Calculated properties

crystal, symmetry, system, functional, ΔEf [eV/atom], expt.
K2Cd2OTe2, "I4/mmm, #139", -, PBEsol, -0.83, -
Ge3S5, C2/m, -, r2SCAN+rVV10, -0.36, -
CuTiO2(TeO3), "P212121, #19", -, r2SCAN+rVV10, -1.86, -
TiMn3Co8Si4, "Pm-3m, #221", -, r2SCAN, -0.54, -
PdScTe3, "P-31c, #163", -, r2SCAN+rVV10, -0.76, -
Ba2V2Se5, "C2/m, #12", -, r2SCAN, -1.49, -
Ru2O3(SO3), "P21, #4", -, r2SCAN+rVV10, -1.10, -
HfWRu, "P21/m, #11", -, r2SCAN, -0.52, -
Ca3WInAs5, "Cm, #8", -, r2SCAN, -0.76, -
HfRu2Te6, Pc, -, r2SCAN+rVV10, -0.56, -
Nb4V3Mn11, "P-3m1, #164", -, r2SCAN, 0.01, -
HfTaMoSe6, "C2, #5", -, r2SCAN+rVV10, -1.06, -
Ba2PF, "C2/c, #15", -, r2SCAN, -2.27, -
V2O5, "Pnma, #62", -, r2SCAN+rVV10, -2.48, V2O5 (Pmmn): formation enthalpy = -1559 kJ/mol (298 K)
FeMoO4F, C2/c, -, r2SCAN, -2.08, -
Ba2V3MoO4F17, P1, -, HSE06, -3.03, -
Mg2CrAu, "P4/mmm, #123", -, r2SCAN, -0.24, -
Ga2AlB3, P-3, -, r2SCAN, 0.06, -
Sc2O3, R-3c, no spin, r2SCAN+rVV10, -3.88, Sc2O3 (Ia-3): formation enthalpy = -1909.9 kJ/mol (298 K)
NiSiB2O6, "C2/c, #15", -, r2SCAN+U, -2.36, -
Sc3Ni8Zn5, Pm-3m, -, r2SCAN, -0.36, -
cubic perovskite SrCoO3, "Pm-3m, #221", -, r2SCAN, -1.94, -
Ti4ON4, "I4/m, #87", -, r2SCAN, -2.07, -
LiHg2Ni4AlO8, "P2/m, #10", -, r2SCAN+U, -1.42, -
Fe3Al, "Pm-3m, #221", -, r2SCAN, -0.11, Fe3Al (Fm-3m): formation enthalpy = -78 kJ/mol (assessed experimental data)
epsilon-Ag3Sn, -, -, r2SCAN+rVV10, 0.00, "formation enthalpy = -16.7 kJ/mol (ε, 298 K, nominal composition Ag0.744Sn0.256, tin solution calorimetry)"
Li2CoP4O12, Pbcn, -, HSE06, -2.26, -
InZr2SiN5, "P63/mmc, #194", -, r2SCAN, -0.98, -
Tl2Sn2TaO5, Cmmm, -, r2SCAN, -1.57, -
Ag3PdGaO4, "P21/m, #11", NSP calculation, r2SCAN, -0.80, -
Co23Ni3, "P-43m, #215", -, r2SCAN, 0.07, -
FePdSnGeS4, "P1, #1", -, r2SCAN+rVV10, -0.32, -